Lead substituting for gallium (site 2 of 2) in orthorhombic Al3Ga2In3N8 [Cmm2] (substituted fraction x = 1/4) was studied in r2SCAN, where its length of lattice vector a equals 6.618 Å, its b-axis length equals 6.630 Å, its cell length c equals 9.398 Å, its average bond length at the dopant site (4 nearest neighbors) equals 2.227 Å and its volumetric strain based on volume per atom equals 3.496 %.
Lithium substituting for sodium (11-fold site) in tetragonal CoNa3O2 [P4_2/mnm] (substituted fraction x = 1/24) was studied in HSE06, where its length of lattice vector a equals 9.314 Å, its cell length c equals 4.626 Å, its average bond length at the dopant site (2 nearest neighbors) equals 1.904 Å and its volumetric strain based on volume per atom equals -1.018 %.
Lead substituting for molybdenum (site 1 of 2) in β-MoMgO4 (substituted fraction x = 1/4) was studied in r2SCAN, where its length of lattice vector a equals 10.69 Å, its b-axis length equals 9.082 Å, its cell length c equals 7.191 Å, its average bond length at the dopant site (4 nearest neighbors) equals 2.067 Å and its volumetric strain based on volume per atom equals 3.784 %.
When AlMn (P4/mmm) is measured, a = 2.773, c = 3.608 Å (powder, synchrotron X-ray diffraction). tetragonal AlMn [P4/mmm] was studied in PBEsol, where its length of lattice vector a equals 2.729 Å and its cell length c equals 3.428 Å.
Within r2SCAN, WTi2IrO8 [Cmm2] is found to have a length of lattice vector a of 6.613 Å, a b-axis length of 6.648 Å and a cell length c of 5.863 Å.
Arsenic substituting for indium in InN (substituted fraction x = 1/24) was studied in r2SCAN, where its length of lattice vector a equals 3.538 Å, its cell length c equals 5.723 Å, its average bond length at the dopant site (4 nearest neighbors) equals 1.862 Å and its volumetric strain based on volume per atom equals -0.481 %.
Within PBEsol, YCo4Ni8 [C2/m] is found to have a length of lattice vector a of 9.333 Å, a b-axis length of 8.131 Å and a cell length c of 4.581 Å.
Within HSE06, tetragonal MgRbP [P4/nmm] is found to have a length of lattice vector a of 4.489 Å, a cell length c of 7.982 Å, a D_calc of 2.906 g/cm³, a nearest-neighbor distance averaged over all atoms of 2.922 Å and a mean bond length at the Rb site for 18-fold coordination of 3.893 Å.